Computed values

[r2SCAN] W2MoO9 (space group P-3m1), uniaxial [0001] strain of +3%: strain energy Es = 7.452 meV per atom, applied uniaxial stress (σ > 0 for tension) = 6.058 GPa
[r2SCAN] hcp Ir, +2% (0001) biaxial strain: cell volume per atom = 14.7 Å3/atom [observed: unstrained Ir (Fm-3m): volume 14.15 Å³/atom (diffraction)]
[PBE] ordered In0.5Al0.5As0.5Sb0.5 (space group Pmm2), +0.5% (001) biaxial strain: longest Al bond length in the first coordination shell = 2.678 angstrom, strain perpendicular to the (001) plane = -0.505 %
[r2SCAN] BaAl2ZrO6 (space group P4/mmm): cell volume per atom = 10.5 Å3/atom
[PBEsol] IrCu (space group P-6m2), +2.25% biaxial strain in (0001), no Poisson relaxation: lowest zone-center optical phonon frequency (negative if imaginary) = 104.0 cm-1
[PBEsol] SnS, atomically thin sheet, ε_biax = +1.5% in plane: effective mass of electrons = 0.17 mₑ
[LDA] KYIn2P2 (space group Pmm2), at 3 GPa: cell volume per atom = 23.3 Å3/atom
[rigid-ion Morse (force field)] Mg4GeSiO8 (space group P3m1): bulk modulus = 110 GPa
[PBEsol] NaCl-type RbBr, +2% biaxial strain in (001), no Poisson relaxation: average nearest-neighbor distance ⟨dNN⟩ = 3.424 angstrom, minimum first-shell distance around Rb = 3.424 angstrom, longest Rb bond length in the first coordination shell = 3.492 angstrom
[PBE] W2MoSi6 (space group C2/m): cell volume per atom = 13.6 Å3/atom
[RPBE] Al3P2As (space group Cc): calculated E_gap = 1.63 eV
[r2SCAN] ordered In0.2Ga0.6Al0.2P (space group R3m) (remark: without LO-TO splitting): top zone-centre optical mode = 459 cm-1